First-principles data

We ran PBE+D3(BJ) on an atomically thin sheet of GeSe2 (space group P-3m1, trigonal) (4-layer slab) and found that its electronic density of states near the Fermi level (within about 0.2 eV) is 0.272 states/eV per atom. When a WMo3C4(100) slab (space group Imm2, orthorhombic) (slab thickness = 7.2 Å) is calculated with DFT (PBEsol) (remark: doubtful), the electronic density of states near the Fermi level (within about 0.2 eV) is 0.410 states/eV per atom. When Bi substituting for Te in Te (space group P3121) (1 in 27) is calculated with MACE-MPA-0 (machine-learned potential) (remark: doubtful: this method may have relaxed the cell to another structure than the given one), the substitution energy is -0.37 eV. We ran r2SCAN meta-GGA on Pt substituting for Ni in NiSi (space group Pmmn) (1 in 16) and found that its electronic density of states near the Fermi level (within about 0.4 eV) is 0.280 states/eV per atom. We ran r²SCAN+D3(BJ) on HfZr2S2Se2Te2 (space group C2) and found that its unit-cell edge length a is 6.588 angstrom, its unit cell dimension b is 11.41 angstrom and its length of lattice vector c is 6.510 angstrom. We ran r2SCAN meta-GGA on the (100) surface of NbWO4 (space group Cmmm) (14.1 Å film) (remark: doubtful: it includes the strain energy of another functional's geometry) and found that its surface formation energy is 1.53 J/m². When an ilmenite-type MgSnO3(0001) slab (space group R-3, rhombohedral) (slab thickness = 9.4 Å) is calculated with revPBE+D3(BJ) (remark: doubtful: it includes the strain energy of another functional's geometry), the surface formation energy is 1.59 J/m². When In5AlGa2P3Sb5 (space group Pm, monoclinic) is calculated with SevenNet-l3i5 (machine-learned potential), the G_VRH is 19.50 GPa, the modulus of elasticity (Hill average) is 50.99 GPa, the highest zone-center phonon frequency of the computed cell is 368.7 cm-1, the In5Ga3P3Sb5–In5Al3P3Sb5 mixing energy (Pm endmembers as reference) is -2.913 meV/atom, the Voigt-Reuss-Hill Poisson ratio ν_VRH is 0.307 and the empirically estimated Vickers hardness is 2.944 GPa. We ran SevenNet-l3i5 (machine-learned potential) on an atomically thin sheet of Cr2I5Br and found that its enthalpy of formation is -0.60 eV atom⁻¹. When BeTiB (space group P-6m2, hexagonal) is calculated with PW91, the electronic density of states near the Fermi level (within about 0.4 eV) is 0.431 states/eV per atom. When a β-WP2(010) slab (slab thickness = 5.6 Å) is calculated with revPBE, the electronic density of states near the Fermi level (within about 0.2 eV) is 0.768 states/eV per atom. We ran PBEsol+U on a brookite TiO2(010) slab (space group Pbca, orthorhombic) (slab thickness = 9.2 Å) and found that its calculated energy band gap is 2.85 eV. Measurements on bulk TiO2 (brookite, Pbca) find a band gap of 3.0 eV. We ran DFT (PBEsol) on HfZr2Ti2N5 (space group Immm, orthorhombic) and found that its cell volume per atom is 10.8 Å^3/atom. We ran rSCAN on Ge3Si2C (space group P3m1, trigonal) and found that its electronic density of states near the Fermi level (within about 0.4 eV) is 0.077 states/eV per atom. We ran PBE0@PBE on an Al2AsSb(11-20) slab (space group P3m1, trigonal) (slab thickness = 8.4 Å) and found that its calculated energy band gap is 2.51 eV. We ran DFT (PBEsol) on a marcasite-type CrSb2(010) slab (slab thickness = 16.9 Å) and found that its net spin moment is 0.88 μ_B/atom. We ran r2SCAN meta-GGA on a defect stannite ZnGa2S4(101) slab (slab thickness = 4.7 Å) and found that its IP is 6.60 eV. We ran r2SCAN meta-GGA on CoRuNi3Si10 (space group Imm2, orthorhombic) and found that its enthalpy of formation is -0.40 eV atom⁻¹. We ran rev-vdW-DF2 on an atomically thin sheet of In2TeSe (space group Cm, monoclinic) (1-layer slab) and found that its average electron effective mass is 0.16 mₑ. We ran BLYP on VN (space group P63mc) and found that its enthalpy of formation is -1.09 eV atom⁻¹. Experimentally, VN (Fm-3m) has a formation enthalpy of -52 kcal/mol (298 K). We ran DFT (PBEsol) on IrCo3Ru2 (space group P-3m1, trigonal) and found that its electronic density of states near the Fermi level (within about 0.2 eV) is 1.119 states/eV per atom, its spin polarization near the Fermi level is -32.47 % and its maximum local spin moment is 1.743 μ_B. We ran PET-MAD-S 1.6 (machine-learned potential) on Nb3VC2N2 (space group P-6m2) and found that its cell volume per atom is 12.3 Å^3/atom. When a MoPt2-type VPt2(001) slab (space group Immm, orthorhombic) (slab thickness = 12.6 Å) is calculated with DFT (PBE), the surface formation energy is 2.19 J/m². We ran r²SCAN+D3(BJ) on an α-cristobalite-like CO2(001) slab (slab thickness = 16.9 Å) and found that its surface formation energy is -0.40 J/m². When Zn_Ga in Mo6GaAl (space group Pm-3, cubic) (substituted fraction x = 1/4) is calculated with PET-OMAD-S (machine-learned potential), the substitution energy is 0.85 eV. When a GePbCSn(11-20) slab (space group R3m, rhombohedral) (slab thickness = 8.1 Å) is calculated with PET-OMAD-S (machine-learned potential), the surface formation energy is 0.67 J/m². When an atomically thin sheet of MoO3-II (2-layer slab) is calculated with rVV10, the hole effective mass mh* harmonically averaged over directions is 1.214 mₑ. We ran PBE+D3(BJ) on TiSnS3Se (space group P3m1) and found that its unit-cell edge length a is 3.555 angstrom and its length of lattice vector c is 11.56 angstrom. When Si3C (space group P3m1, trigonal) is calculated with GFN1-xTB (tight binding), the electronic density of states near the Fermi level (within about 0.4 eV) is 0.112 states/eV per atom. When neutral Va_V in ZrVSi (space group P4/nmm, tetragonal) (relative to the pure elements, supercell of 24 atoms) is calculated with DFT (PBE), the energy of formation is 2.90 eV. When a neutral Te vacancy in α-GeTe (space group R3m) (32-atom cell, Te-rich) is calculated with SCAN (remark: doubtful: it includes the strain energy of another functional's geometry), the energy of formation is 2.43 eV. We ran DFT-LDA on the (111) surface of Au (space group Fm-3m) (11.7 Å film) and found that its work function is 5.64 eV. In the lab, it shows a work function of 5.49 eV (fcc, (111) face, 78 K, STS dz/dV).